DFT results

According to HSEsol, ordered Mg0.25Cd0.75SiP2 [P-4, #81] has a calculated band gap with spin-orbit coupling of 1.89 eV, a density of 3.62 g/cm³ and an energy above competing phases of -1 meV/atom. At the a calculation of the electrons' pair interaction (RPA screening on LDA's bands) level, the Sc-Ti-Ni compound ScTiNi2 [P4/mmm, #123] shows a screened Coulomb repulsion μ of 0.39. In the lab, FeB4 (Pnnm) shows a band gap of 0 eV (a metal, no gap). At the DFT (r2SCAN) level, iron boride (FeB4) [Pnnm, #58] shows a calculated band gap of 0.00 eV. According to DFT (r2SCAN), BaSrBiAlO6 [F-43m] has an energy of formation of -2.45 eV per atom. At the DFT (r2SCAN) level, AsB2P [Pmn2_1, #31] shows a net moment of 0.00 μB per atom. At the DFT (r2SCAN) level, the Zr-Ni-Bi compound ZrNiBi [F-43m, #216] shows a shear modulus of 45 GPa and a Young's modulus of 120 GPa. At the r2SCAN+rVV10 level, potassium telluride (KTe2) [Imm2, #44] shows a density of 4.30 g/cm³, an energy above competing phases of 48 meV/atom, a cohesive energy of 2.63 eV/atom and a states at Fermi level of 0.24 per eV per atom. At the AMSET without the carriers' screening of phonons (r2SCAN's bands fitted to HSE06's, with spin-orbit coupling) level, Li3Sr2NbP4 [P-3m1] (temperature: 900, bands: hse06, carriers: holes, doping: 19) shows a Seebeck coefficient with 10¹⁹ holes per cm³ at 900 K by AMSET of 436 μV/K, a peak power factor with holes at 900 K by AMSET of 7.1 μW/(cm K²), a peak power factor with holes at 900 K by AMSET along the best axis of 7.9 μW/(cm K²), a ratio of the best axis's peak power factor with holes at 900 K by AMSET to the worst axis's at that doping of 1.2 and a peak figure of merit with holes at 900 K for an assumed lattice of 0.51. At the hybrid DFT (HSE06) level, Ag2InAlTe4 [Pmn21] shows a calculated least direct gap of 1.09 eV. At the DFT (r2SCAN) level, manganese iron bismuth antimonide (Mn5FeBi3Sb3) [R3, #146] shows an energy of formation of -0.06 eV per atom. At the r2SCAN+U level, BaCu2O4 [Cmmm] shows a bulk modulus of 69 GPa. According to DFT (r2SCAN), the Lu-Sc-Mg-Ir compound Lu2Sc6MgIr9 [R-3, #148] has an energy of formation of -1.02 eV per atom. At the DFT-PBEsol level, the Ca-Hg-Pb compound Ca2Hg11Pb5 [P3m1, #156] shows a logarithmic mean energy of the phonons that couple of 3.0 meV, a London penetration depth without defects of 73 nm, a coherence length without defects of 130 nm, a spread of the superconducting gap over the Fermi surface of 38 % and a product of λ and the phonons' mean square energy of 32 meV². In experiments on GaSb0.75As0.25 (alloy), the electronic permittivity is 12.1 (film, 77 K, spectral thermal emittance). At the HSE06, on the structure from r2SCAN+rVV10 level, ordered GaSb0.75As0.25 [P-43m, #215] shows an electronic permittivity in HSE06 of 13.32. According to DFT (r2SCAN), a (1 3 1)-oriented surface of cobalt phosphide (Co3P) [Cmcm, #63] has a surface energy of 1.88 J/m². At the DFT (r2SCAN) level, cesium gold silicide (Cs3AuSi4) [Pmmn, #59] shows a bulk modulus of 20 GPa. At the r2SCAN, quasi-harmonic to first order level, yttrium cobalt carbide (YCoC) [P4_2/mmc, #131] shows a mean linear thermal expansion at 300 K by r2SCAN of 5.4 10⁻⁶/K, a mean linear thermal expansion from 300 to 1000 K by r2SCAN of 6.6 10⁻⁶/K, a mean Grüneisen parameter at 300 K by r2SCAN of 0.97 and a thermal pressure coefficient at 300 K by r2SCAN of 2.13 MPa/K. At the r2SCAN, for the best-conducting or the mean polarisation level, Ca7Nb8O24 [Pm] (wavelength: 633, thickness: 10) shows an energy of the lowest plasmon for the best-conducting or the mean polarisation of 1.94 eV. According to DFT (r2SCAN), a (1 1 0)-oriented surface of cadmium gold aluminum sulfide (Cd2AuAlS4) [I-42m, #121] has a surface energy of 0.40 J/m². At the DFT (r2SCAN) level, FO4Tm3 [C2/c, #15] (remark: 4f levels left out) shows a calculated band gap of 4.65 eV. At the DFT (r2SCAN) level, a (2 1 1)-oriented surface of Cu-Be compound CuBe [P2_13, #198] shows a surface energy of 1.98 J/m². According to r2SCAN+rVV10, Zn2SnS2Cl4 [P-4m2] has a bulk modulus of 23 GPa. At the DFT (r2SCAN) level, a (2 1 1)-oriented surface of Ni-Pt compound Ni3Pt13 [Amm2, #38] shows a surface energy of 1.84 J/m². At the Boltzmann equation in PET-MAD, on a structure that the potential relaxed and DFT didn't level, AlAsSeZn [P3m1, #156] (temperature: 300, grain: 20) shows a share of the lattice thermal conductivity that is tunnelling between modes at 300 K by the Boltzmann equation in a learned potential of 0.23 %, a share of the heat-carrying phonons' scattering that is by four-phonon collisions at 300 K by the Boltzmann equation in a learned potential of 10.9 %, a free path beyond which half of the heat is carried at 300 K by the Boltzmann equation in a learned potential of 128.5 nm, a lattice thermal conductivity along a at 300 K by the Boltzmann equation in a learned potential of 18.94 W/(m K), a lattice thermal conductivity along b at 300 K by the Boltzmann equation in a learned potential of 18.94 W/(m K) and a lattice thermal conductivity along c at 300 K by the Boltzmann equation in a learned potential of 15.64 W/(m K).